{"formula": "Ta₂Os₅CuB₂", "sg": "P4/mbm", "xc": "GGA-PBE", "V/N [A^3/atom]": 13}
{"formula": "Sr₂(BN₂)(N₃)", "sg": "R-3m", "xc": "r2SCAN+rVV10", "V/N [A^3/atom]": 18}
{"formula": "BaMnO(BO₃)", "sg": "Pnma", "xc": "r2SCAN+U+rVV10", "V/N [A^3/atom]": 13}
{"formula": "NiGaO(PO₄)", "sg": "C2/m", "xc": "r²SCAN", "V/N [A^3/atom]": 12}
{"formula": "Sm₂ReOs₃", "sg": "P6₃/mmc", "xc": "GGA-PBE", "V/N [A^3/atom]": 19}
{"formula": "Ca₂MnS₃", "sg": "P-3m1", "xc": "r²SCAN", "V/N [A^3/atom]": 21}
{"formula": "LiMnCrF₆", "sg": "P-42₁m", "xc": "r2SCAN+U", "V/N [A^3/atom]": 11}
{"formula": "ZrBr", "sg": "P3m1", "experimental value": "ZrBr (R-3m): volume 24.86 Å³/atom (diffraction)", "xc": "r2SCAN+rVV10", "V/N [A^3/atom]": 25}
{"formula": "Au₃Zn", "sg": "Imma", "experimental value": "Au3Zn (Cmce): volume 16.26 Å³/atom (diffraction)", "xc": "r²SCAN", "V/N [A^3/atom]": 17}
{"formula": "La₃Rh₄Ge₄", "sg": "Immm", "xc": "r²SCAN", "V/N [A^3/atom]": 20}
{"formula": "Nb₃N₅", "sg": "C2/m", "xc": "r²SCAN", "V/N [A^3/atom]": 13}
{"formula": "LaBiIrO₆", "sg": "Pc", "xc": "r²SCAN", "V/N [A^3/atom]": 15}